Q: What does r²SCAN+SOC give for an imiterite Ag2HgS2(010) slab (15.7 Å thin film) (remark: doubtful: it includes the strain energy of another functional's geometry)?
A: The surface energy per unit area is 0.50 J/m2.

Task: estimate the vdW-DF-cx result for ZnCd3Se4 (Amm2).
Answer: ΔE_mix vs. P42/mnm ZnSe and P42/mnm CdSe 8.376 meV atom⁻¹

Task: estimate the HSEsol result for a W dopant on a Ti site (W_{Ti}) in TiTa5 (P2_1/m) (1/4 substitution).
Answer: electronic DOS in a window of about ±0.4 eV centered on the Fermi energy 1.085 states/eV per atom

Q: What does PBEsol give for a neutral Cs vacancy defect (Vac_{Cs}) in CsPrS2 (P6_3/mmc) (supercell of 32 atoms)?
A: The average nearest-neighbor outward relaxation at the defect site is 0.086 angstrom and the maximum host-atom displacement Δr_max is 0.091 angstrom.

Task: estimate the PBEsol result for a neutral O vacancy (site 3 of 4) in LiYbW2O8 (P2/c) (48-atom cell).
Answer: maximum host-atom displacement Δr_max 0.520 angstrom

Task: estimate the r2SCAN result for LaTa3O9 (Pnma).
Answer: lattice parameter a 6.589 angstrom, b-axis lattice constant 7.685 angstrom and c 12.53 angstrom
In the lab, it shows a = 6.543, b = 7.649, c = 12.583 Å (diffraction, on the paper's own axes).

Q: What does HSE06 give for the (11-20) facet of Cs2PtF6 (cesium hexafluoroplatinate(IV)) (P-3m1) (12.4 Å thin film)?
A: The IP is 7.51 eV.

Task: estimate the r²SCAN+SOC result for a neutral N interstitial defect (N_{i}) in Ti2WGe2 (P4/mbm) (supercell of 30 atoms).
Answer: electronic DOS in a window of about ±0.4 eV centered on the Fermi energy 0.500 states/eV per atom

Q: What does PBEsol give for a neutral O vacancy (site 2 of 2) in La2IrRhP2O2 (P-4m2) (32-atom cell)?
A: The electronic DOS in a window of about ±0.4 eV centered on the Fermi energy is 0.458 states/eV per atom.

Task: estimate the HSE06 result for a (110)-oriented slab of Cs2TlVF6 (about 13 Å thick, with hydrogen in place of the outermost fluorine).
Answer: magnetization M 0.20 μ_B/atom

Task: estimate the r2SCAN result for the (100) facet of TaB2 (tantalum diboride) (I4_1/amd) (4.8 Å thin film).
Answer: calculated band gap 0.00 eV
In experiments on bulk TaB2 (P6/mmm), the band gap is 0 eV (metallic, no gap).

Task: estimate the r²SCAN+SOC result for Hf2Nb2C3 (P-1).
Answer: electronic DOS in a window of about ±0.4 eV centered on the Fermi energy 0.305 states/eV per atom

Task: estimate the r2SCAN result for BaSrZnAs2 (Cmc2_1).
Answer: lattice parameter a 4.422 angstrom, b-axis lattice constant 17.16 angstrom and c 7.612 angstrom

Q: What does r2SCAN give for a Pd8Ga2Ge(010) slab (Immm) (10.5 Å thin film)?
A: The electronic DOS in a window of about ±0.2 eV centered on the Fermi energy is 0.392 states/eV per atom.

Task: estimate the LDA result for the (001) facet of ZrGe (zirconium monogermanide) (Pnma) (5.4 Å thin film).
Answer: electronic DOS in a window of about ±0.2 eV centered on the Fermi energy 0.560 states/eV per atom

Task: estimate the r2SCAN result for an In2TeMoO8(010) slab (Cmmm) (6.9 Å thin film).
Answer: surface energy per unit area 0.32 J/m2

Q: What does EAM (force field) give for Ta3Au2 (I4/mmm) (remark: doubtful: it relaxed to a cell whose proportions differ from the given one's by over 8%; without LO-TO splitting)?
A: The highest phonon wavenumber at q = 0 (without LO–TO splitting) is 139 cm⁻¹.

Q: What does EV93 give for a (010) film of V3W3Cr2 (about 8 Å thick ({110} on the underlying tetragonal axes), with Ta for the outermost V)?
A: The work function is 4.31 eV.

Q: What does PBEsol give for Ba2LaAg6 (P6/mmm)?
A: The formation energy is -0.22 eV per atom.

Q: What does MS2 give for In4B4P2Sb3As3 (Fmm2) (remark: doubtful: it includes the strain energy of another functional's geometry)?
A: The ΔE_mix vs. P-4m2 In2B2PSb3 and P-4m2 In2B2PAs3 is -1.321 meV atom⁻¹.

Q: What does HSE06 give for SrPuO4 (R-3m) (remark: doubtful)?
A: The calculated band gap is 0.00 eV.

Task: estimate the PBEsol result for a SrAg2InGa(010) slab (Imm2) (4.5 Å thin film).
Answer: calculated band gap 0.00 eV

Q: What does PBEsol give for Ag7Mn (P-1)?
A: The magnetization M is 0.50 μ_B/atom.

Task: estimate the r²SCAN+rVV10 result for the (110) surface of TaRuCoZn (F-43m) (16.9 Å film).
Answer: work function 4.75 eV